Hf₂TaC₃ [Pnma] / revTPSS / formation energy: -1.0 eV/atom
Cu₂SiTe₃ [Cc] / r²SCAN (remark: another defect is cheaper) / energy of the cheapest swap of two unlike atoms: 1.28 eV
Pb₁₆Zn₄Ti₃GeNb₈O₄₈ [Cm] / r²SCAN / magnetic moment: 0.0 μB/atom
In₄Te₃ [Pnnm], interstitial chlorine atom (Clᵢ) / the study of a defect (r²SCAN+rVV10, against HSE06's band edges) / defect's formation energy in mid-gap, under the growth that favours it: 0.90 eV / interstitial's formation energy in mid-gap, from its element: -1.11 eV
Hg₃Te₂S [Imm2] / r²SCAN+rVV10 / magnetic moment: 0.0 μB/atom
β-Mn₂V₂O₇ [C2/m] / r²SCAN+U (on a learned potential's structures, which DFT didn't relax again where its forces were small, with any size correction from that potential's own relaxations) (remark: here with no correction for the supercell's size) / migration barrier for interstitial Cu along the easiest path: 0.281 eV
NiPtAl2 [P4/mmm], (110) surface, no spin / r²SCAN / surface energy: 1.4 J/m2
LiZrS2 [R3m] / r²SCAN / formation energy: -1.7 eV/atom
Ca₄Ti₄O₁₁ [P1] / r²SCAN+rVV10 (remark: the magnetic order is undecided) / magnetic moment: 0.1 μB/atom
SrAgGe₂ [Pnma] / r²SCAN / formation energy: -0.4 eV/atom
Cu₃TaSe₂S₂ [Cmm2] / r²SCAN / formation energy: -0.7 eV/atom
LiPdAl₂ [Fm3̄m] / r²SCAN / shear modulus: 62 GPa / Young's modulus: 158 GPa
TaSe₇F₄₈ [R3̄], (101̄1) face / r²SCAN+rVV10 / surface energy: 0.1 J/m2
Re₃Fe₁₃ [Amm2] / r²SCAN / volume: 12 Å³/atom
RbDyHgTe₃ [Cmcm] / r²SCAN / bulk modulus: 20 GPa
Pt3SnBi5 [P2/m] / r²SCAN / bulk modulus: 90 GPa
K2Ca2Si2O7 [C2/m] / r²SCAN+rVV10 / formation energy: -3.0 eV/atom
Ag₁₃Zn₂ [P1̄] / r²SCAN / magnetic moment: 0.0 μB/atom
Sr₈Bi₅As [I4̄] / GGA-PBEsol / calculated band gap: 0.0 eV
MgHg₂Te₃ [Cc] / r²SCANh / calculated band gap: 1.1 eV
Ag₂₄MnSb₇O₃₂ [C2] / HSE / calculated band gap: 0.7 eV
ordered Mg₀.₂₅Hg₀.₇₅Se [P4̄3m], (100) face / r²SCAN+rVV10 / ionization potential: 5.8 eV
Sr₂Au₃Ge₅ [Ibam] / r²SCAN / mean energy of a set of vacancies: 0.42 eV
Li₆Zn₃(BO₃)₄ [P1̄] / r²SCAN / volume: 10 Å³/atom [experiment: volume 10.04 Å³/atom (296 K, diffraction)]